DFT results

compound & space group & system & experiment & functional & remark & volume [Å³/atom] \\
\hline
FeSr₂O₃Cl & P4/nmm, no. 129 & - & volume = 15.72 Å³/atom (diffraction) & PET-OMat-S (machine-learned potential) & - & 16 \\
SnSiO4 & Pmmm & - & - & PBE+D3(BJ) & - & 10 \\
In₄CdMgO₈ & F4̄3m, no. 216 & - & - & SevenNet-0 (machine-learned potential) & - & 14 \\
SnGeCO & R3m, no. 160 & - & - & PBEsol & - & 15 \\
hexagonal CuSe & - & -1.5% biaxial strain in the (0001) plane & unstrained CuSe (P63/mmc): volume = 19.31 Å³/atom (diffraction) & MACE-MPA-0 (machine-learned potential) & - & 20 \\
Ni₃PtFe & I4mm, no. 107 & -1% biaxial strain in the (001) plane & - & PBE & - & 12 \\
SnPbSeTe & P4/mmm, no. 123 & +3% uniaxial strain along [100] & - & PBE & - & 32 \\
Al₄PtCuCo₂ & P1, no. 1 & - & - & PBEsol & - & 13 \\
rhombohedral Bi & R3̄m, no. 166 & -0.5% biaxial strain in the (0001) plane & unstrained Bi (R-3m): volume = 35.38 Å³/atom (diffraction) & PBEsol & - & 34 \\
Zr2GeSiO8 & P-4m2 & +1.5% biaxial strain in the (100) plane & - & rigid-ion Morse (force field) & - & 26 \\
Hg₄SSeTe₂ & P3m1, no. 156 & - & - & MACE-MPA-0 (machine-learned potential) & - & 33 \\
Pt₂NCl & P4̄m2, no. 115 & - & - & LAK & - & 17 \\
GaInSb₂ & P3m1, no. 156 & - & - & PBE & - & 34 \\
AlB₅P₆ & P6̄2m, no. 189 & - & - & MACE-MPA-0+D3(BJ) (machine-learned potential) & doubtful: it relaxed to a cell whose proportions differ from the given one's by over 8% & 17 \\
W₂Ta₂HfC₅ & Imm2, no. 44 & +1.2% uniaxial strain along [010] & - & SevenNet-l3i5 (machine-learned potential) & - & 11 \\
cubic AlAs & - & -1.2% uniaxial strain along [001] & unstrained AlAs (F-43m): volume = 22.67 Å³/atom (diffraction) & GFN1-xTB (tight binding) & - & 22 \\
pseudobrookite-type Ti₂MgO₅ & - & +0.5% biaxial strain in the (001) plane & unstrained Ti2MgO5 (Cmcm): volume = 11.37 Å³/atom (diffraction) & rigid-ion Morse (force field) & - & 12 \\
Cd₃HgS₄ & Pm, no. 6 & at 4.5 GPa & - & LDA & - & 23 \\
SiGe2N4 & R3m & - & - & PBEsol & - & 9 \\
WCoSr₂S₆ & Fm3̄m, no. 225 & at 8 GPa & - & MACE-MPA-0 (machine-learned potential) & - & 19 \\
TaNiCoSi & P4mm, no. 99 & - & - & LDA & - & 12 \\
LaSbAl₂O₆ & R32, no. 155 & - & - & SevenNet-0+D3(BJ) (machine-learned potential) & - & 11 \\
rocksalt ZnO & - & -2% biaxial strain in the (111) plane & unstrained ZnO (P63mc): volume = 11.90 Å³/atom (293 K, diffraction) & PBE & - & 10 \\
AlCo₃B & Pm3̄m, no. 221 & - & - & PBE & - & 11 \\